In experiments on Y2O3 (Ia-3), the volume is 14.87 Å³/atom (diffraction). monoclinic yttrium oxide in P2_1/m, monoclinic was studied in r²SCAN, where its mean atomic volume equals 13.7 Å^3/atom.
In the lab, unstrained BN (hexagonal, AA' stacking, P63/mmc) shows a highest zone-centre phonon of 1366 cm⁻¹ (Raman spectroscopy). w-boron nitride in P6_3mc, hexagonal (-0.75% biaxial strain in the (0001) plane) was studied in PET-OMat-S (machine-learned potential) (remark: without LO-TO splitting), where its highest phonon wavenumber at q = 0 (without LO–TO splitting) equals 1126 1/cm.
Within WC, antiperovskite MgCNi3 is found to have a density of states N(E) averaged over approximately E_F ± 0.2 eV of 0.893 states/eV per atom.
In3Al2P5 in I-4m2 (+2% biaxial strain in the (001) plane, other dimensions held) was studied in r²SCAN+D4, where its electron effective mass m* equals 0.15 m0.
Within PBEsol, trigonal LuInGa2O6 in P-3m1, trigonal (on the lattice of ScInGa2O6) is found to have an elastic modulus C44 of 100.9 GPa, a VRH Poisson's ratio of 0.331, a polycrystalline longitudinal sound velocity of 6.479 km s⁻¹, a transverse elastic wave velocity in the polycrystal of 3.260 km s⁻¹ and a θ_D from the mean sound velocity of 485.3 K.
A sheet of GeBiSbSe4 was studied in r²SCAN (remark: doubtful), where its E_vac − E_VBM equals 5.85 eV.
tetragonal CuCoNi in I4mm, tetragonal was studied in EAM (force field), where its K_0 equals 157 GPa.
tetragonal ordered Cd0.5Zn0.5Te in P-4m2, tetragonal (-2.4% biaxial strain in the (110) plane) was studied in bond-order (force field), where its minimum optical phonon frequency ω_min at the Γ point (imaginary modes negative) equals 88.64 1/cm.
Within PET-OMat-S (machine-learned potential), B3AlP2As2 in R3m (remark: without LO-TO splitting) is found to have a highest phonon wavenumber at q = 0 (without LO–TO splitting) of 754 1/cm.
Within RPBE, tetragonal ZrVC2 in P4/mmm, tetragonal is found to have a calculated band-gap energy of 0.00 eV.
Within r²SCAN, CSi11 in C222 is found to have a formation energy of 0.64 eV atom⁻¹.
cubic potassium telluride in Fm-3m, cubic (at 3 GPa) was studied in GW (G0W0 from LDA), where its calculated lowest direct band-gap energy E_dir equals 4.041 eV.
tetragonal Ba2InAsO6 in P4/mmm, tetragonal was studied in PBEsol, where its density of states N(E) averaged over approximately E_F ± 0.2 eV equals 0.044 states/eV per atom.
Within PBEsol, a sheet of Sn2NBr is found to have an electron affinity (EA) of 4.79 eV.
Within PBE, trigonal WHfS4 in P-3m1, trigonal is found to have a density of states N(E) averaged over approximately E_F ± 0.4 eV of 0.120 states/eV per atom.
Within r²SCAN, monoclinic NbTi3O8 in C2/m, monoclinic (-2.4% biaxial strain in the (100) plane) is found to have a longest Nb bond length in the first coordination shell of 2.003 Å and an out-of-plane strain normal to (100) of 2.904 %.
HfZr2TiO8 in C222 (+1.2% biaxial strain in the (001) plane) was studied in PBEsol, where its mean atomic volume equals 13.5 Å^3/atom.
Within SCAN, hexagonal MgCo6Si6 in P6/mmm, hexagonal (on the lattice of MgCo6Ge6) is found to have a density of states N(E) averaged over approximately E_F ± 0.4 eV of 0.461 states/eV per atom.
Within r²SCAN, orthorhombic ordered Sn0.5Ge0.5Pb7 in Amm2, orthorhombic (remark: doubtful: it includes the strain energy of another functional's geometry) is found to have a formation energy of 0.19 eV atom⁻¹.
monoclinic W3MoS2Se6 in Pm, monoclinic (+4.5% uniaxial strain along [010]) was studied in PBEsol+SOC (remark: doubtful), where its electron effective mass m* equals 0.92 m0.
monoclinic YLuSi2O7 in C2, monoclinic (+0.8% uniaxial strain along [001]) was studied in r²SCAN, where its longest Y bond length in the first coordination shell equals 2.344 Å and its mean ε_trans equals -0.271 %.
AgAl in P-6m2 (+2% biaxial strain in the (0001) plane, other dimensions held) was studied in PBE, where its density of states N(E) averaged over approximately E_F ± 0.2 eV equals 0.262 states/eV per atom and its average band velocity magnitude at E_F equals 9.831 10⁵ m/s.
Within PBEsol, orthorhombic CsCNTe in Pnma, orthorhombic is found to have a mean atomic volume of 30.0 Å^3/atom.
BaFe2TiO6 in R3 (+2% uniaxial strain along [0001]) was studied in r²SCAN, where its hole eff. mass (directional harmonic avg.) equals 1.699 m0, its maximum atom-resolved spin moment equals 3.953 μ_B, its strain-induced change in total energy equals 2.680 meV/atom and its axial stress under uniaxial loading (tensile positive) equals 3.867 GPa.
Within r²SCAN, hexagonal TiTaSi2 in P-6m2, hexagonal (+2.25% shear strain between [11-20] and [0001]) is found to have a density of states N(E) averaged over approximately E_F ± 0.2 eV of 0.397 states/eV per atom, an average band velocity magnitude at E_F of 7.001 10⁵ m/s, a strain-induced change in total energy of 2.957 meV/atom and a shear stress component of 2.726 GPa.
Within revPBE+SOC, a 2D slab of molybdenum disulfide is found to have an E_vac − E_VBM of 5.80 eV.
RuTiSn in P63/mmc was studied in r²SCAN, where its calculated band-gap energy equals 0.00 eV.
Within GW (G0W0 from PBE), orthorhombic ordered AlP0.75As0.25 in Amm2, orthorhombic (+2.4% uniaxial strain along [010]) is found to have a calculated band-gap energy of 2.01 eV.
ScAl2GaO6 in R3 (+3.38% shear strain between [1-100] and [0001]) was studied in r²SCAN, where its calculated band-gap energy equals 5.20 eV.
As measured, MgTiO3 (R-3) has a band gap of 3.7 eV (298 K). MgTiO3 in R3m was studied in GW (G0W0 from PBE), where its calculated lowest direct band-gap energy E_dir equals 4.325 eV.
orthorhombic Zr2HfSiO8 in Cmmm, orthorhombic was studied in SevenNet-l3i5 (machine-learned potential), where its mean atomic volume equals 11.7 Å^3/atom.
Within PBEsol, tetragonal Sr2ZrPbO6 in P4/mmm, tetragonal (remark: doubtful) is found to have a hole eff. mass (directional harmonic avg.) of 0.567 m0.